compound & space group & case & method & result & experiment \\
\hline
hexagonal copper zinc arsenide CuZnAs & P63mc & - & DFT-LDA & min. optical phonon freq. at Γ (imag. as negative) 27.40 cm^-1 & - \\
orthorhombic Rh2Pt intermetallic & Immm & - & r²SCAN & lattice parameter a 2.721 angstrom; b lattice parameter 3.844 angstrom; unit cell dimension c 8.167 angstrom; volumetric mass density 15.59 g cm⁻³; mean nearest-neighbour (NN) spacing 2.705 angstrom & - \\
ScGaIn2S6 & Pm & - & r²SCAN & harmonic mean of the directional hole effective masses 0.861 m_0; GH 17.21 GPa; Hill-averaged Young's modulus 44.52 GPa; ν (Hill average) 0.293; longitudinal sound velocity vl (polycrystalline) 4.029 km s⁻¹ & - \\
monoclinic platinum copper telluride PtCuTe4 & P2/m & - & WC & atomic volume 24 Å^3/atom & - \\
Al2O3 & R3m & - & GGA-PBEsol & atomic volume 9 Å^3/atom & Al2O3 (R-3c): volume 8.53 Å³/atom (diffraction) \\
rhombohedral Ga2In3P4Sb & R3m & - & r²SCAN+D4 & atomic volume 25 Å^3/atom & - \\
Ir5Ni & P4/mmm & +2% biaxial strain in the (110) plane, other dimensions held & r²SCAN & average DOS within approximately ±0.2 eV of the Fermi level 1.040 states/eV per atom; E_strained − E_unstrained 25.20 meV/atom; average in-plane stress (tensile positive) 14.00 GPa & - \\
monoclinic barium calcium tin oxide BaCaSn3O8 & Cm & - & GGA-PBEsol & min. optical phonon freq. at Γ (imag. as negative) 100.6 cm^-1; average electronic part of the relative permittivity 3.851; long-wavelength index of refraction (isotropic average) 1.962 & - \\